DFT results

With HSE06@PBE, we obtain for the orthorhombic KCNS (010) surface (13.1 Å slab) an ionization potential (IP) of 6.6 eV.
Calculations on a (10-10) film of SrLa2Cu6 (about 13 Å thick ({11-20} on the underlying hexagonal axes), with Ni for the outermost Cu) with HISS yield an electron work function of 3.1 eV.
Calculations on HfZrTi2S8 [No. 2] with r2SCAN+D3(BJ) yield a cell volume per atom of 21 Å3/atom.
With vdW-DF-C09, we obtain for Vac_Ga[0] (site 4 of 4) in InGaPAs [No. 160] (relative to the pure elements, supercell of 48 atoms) (remark: doubtful: it includes the strain energy of another functional's geometry) an E_f of 3.3 eV.
Calculations on BiSb2Au3F18 [No. 71] with PBEsol yield a mean bond length at the Bi site for 6-fold coordination of 2.218 Å.
With HSE06, we obtain for the Cd4S3Se (010) surface [No. 12] (7.7 Å slab) a calculated smallest valence-to-conduction band gap at the same k-point of 1.068 eV.
Calculations on Ca2RhPd3Ge4 [No. 115] with HSE12 yield an average DOS within approximately ±0.4 eV of the Fermi level of 0.320 states/eV per atom.
With r2SCAN+SOC, we obtain for Cd substituting for W in WP2 [C2/m] (1 in 12) (remark: doubtful: it includes the strain energy of another functional's geometry) a ΔE_sub of 3.4 eV.
Calculations on TaTi2Fe [No. 40] with HISS yield a cell volume per atom of 15 Å3/atom.
With optB88-vdW, we obtain for the RuIr2Cu2Al4 (100) surface [No. 119] (4.0 Å slab) an ionization potential (IP) of 4.7 eV.
With r2SCAN, we obtain for BaNi2As2O8 [No. 148] a maximum site-projected spin moment of 1.689 Bohr magnetons. Experiment gives BaNi2As2O8 (R-3) an ordered moment of 2 μB (for Ni, 4.2 K, neutron diffraction).
Calculations on the (11-20) facet of molybdenum monoarsenide (MoAs) [No. 187] (8.3 Å slab) with LDA yield an electron work function of 4.8 eV.
Calculations on In_Ag (next to 5 Ag and 7 Au) in Au7Ag5 [No. 12] (1 in every 15 substituted) with r2SCAN yield a ΔE_sub of -0.3 eV.
With r2SCAN, we obtain for InGa5Al2N4P4 [No. 1] a ⟨dNN⟩ for Ga of 2.042 Å.
With PET-OMAD-S (machine-learned potential), we obtain for Ba4Mg4PbGe3 [No. 107] a K0 of 31 GPa.
Calculations on the TiNi2Cu (110) surface [No. 123] (10.7 Å slab) with r2SCAN yield an average DOS within approximately ±0.2 eV of the Fermi level of 0.423 states/eV per atom.